First-principles data

## epsilon-FeSi
r2SCAN, Reuss's bound at 300 K results
bulk modulus in the Reuss approximation at T = 300 K from the r2SCAN meta-GGA: 183.5 GPa
lab value: bulk modulus = 176 GPa (B20, single crystal, single-crystal X-ray diffraction)

## CaAl₂Si₆O₁₆ (P1, triclinic)
r2SCAN, Reuss's bound at 300 K results
bulk modulus in the Reuss approximation at T = 300 K from the r2SCAN meta-GGA: 20.4 GPa